Computed values

When Cr₃Fe₂Sn₃ in P6₃/mmc is calculated with PBE, the largest atomic moment is 2.77 μB, the magnetisation is 0.00 T, the size of the spin polarisation at Fermi level is 0.0 % and the lead of parallel spins over the best other order is -272 meV per magnetic atom.
We ran r2SCAN on BeMo₂O₄ in Fd3̄m and found that its energy of formation is -2.11 eV per atom.
We ran r2SCAN on Sc₂Ni₆B in Fm3̄m and found that its density is 7.10 g/cm³, its energy above competing phases is -16 meV/atom, its cohesive energy is 5.17 eV/atom and its states at Fermi level is 0.53 per eV per atom.
When LaCoMnO6 in P312 is calculated with r2SCAN+U, the energy of formation is -1.98 eV per atom.
We ran HSE06 on KBa₄Sb₃O in I4/mcm and found that its calculated least direct gap is 1.70 eV.
We ran r2SCAN on V2SiO4 in Fd-3m and found that its strain at the best match to Fe(001) that keeps its symmetry is 1.2 %, its smallest cell that fits Fe(001) within 2% is 33 Å², its strain at the best simple match to Fe(001) that keeps its symmetry is 1.2 % and its strain at the best simple match to Fe(001) is 1.2 %.
When BaSr₂SiO₅ in I4/mcm is calculated with HSE06, the calculated least direct gap is 5.43 eV.
We ran r2SCAN on LaMn2Si2 in I4/mmm and found that its largest atomic moment is 3.53 μB, its magnetisation is 0.00 T, its size of the spin polarisation at Fermi level is 0.0 % and its lead of parallel spins over the best other order is -127 meV per magnetic atom. Measurements on LaMn2Si2 (I4/mmm) find an ordered moment of 2.4 μB (for Mn, roughly, the total moment in a canted structure, at 2 K, by neutron diffraction) and a net moment of 0.688 μB/atom (give or take 0.08, the ferromagnetic component of a canted order, at 3 K, by neutron diffraction, on a powder).
We ran r2SCAN on Sc₂CBr in R3̄m (substrate: Mg(0001)) and found that its strain at the best simple match to Mg(0001) is 9.0 %, its strain at the best match to Mg(0001) that keeps its symmetry is 5.0 %, its strain at the best simple match to Mg(0001) that keeps its symmetry is 9.0 % and its smallest cell that fits Mg(0001) within 2% is 113 Å².
We ran r2SCAN on La₂Cu₃Ni₂O₈ in I4/mmm and found that its energy of formation is -1.76 eV per atom.
When TiP-type HfP in P63/mmc is calculated with r2SCAN, the density is 9.68 g/cm³, the energy above competing phases is -151 meV/atom, the cohesive energy is 6.31 eV/atom and the states at Fermi level is 0.27 per eV per atom. In the lab, it shows a density of 9.78 g/cm³ (X-ray).
We ran PBE on Heusler Ni₂MnAl and found that its largest atomic moment is 3.28 μB, its magnetisation is 0.99 T, its size of the spin polarisation at Fermi level is 31 % and its lead of parallel spins over the best other order is 70 meV per magnetic atom.